LiBi4Nb3O14 (C2/c): calculated and measured properties

Band gap. Calculations give 3.20 eV with r2SCAN, 4.13 eV with DD-r²SCANH with spin-orbit coupling, 2.91 eV with rev-vdW-DF2, 3.13 eV with r²SCAN+D3(BJ), 2.92 eV with vdW-DF3-opt1, 2.89 eV with OFR2, 3.44 eV with LAK, 2.72 eV with PBEsol, 2.86 eV with LDA, 3.11 eV with r²SCAN+rVV10, 4.12 eV with G0W0 with spin-orbit coupling, 4.47 eV with DSH+SOC, 3.99 eV with HSE06 and 6.89 eV with CAM-B3LYP. In the lab it is 3.0 eV.

Volume. Calculations give 13.47 Å³/atom with r²SCAN+rVV10, 13.43 Å³/atom with PBEsol, 13.48 Å³/atom with r²SCAN+D3(BJ), 13.63 Å³/atom with PET-MAD-S 1.6 (machine-learned potential), 13.66 Å³/atom with r2SCAN, 14.2 Å³/atom with MACE-MPA-0 (machine-learned potential) and 13.61 Å³/atom with HSE06. Experiment gives 13.56 Å³/atom (293 K, diffraction).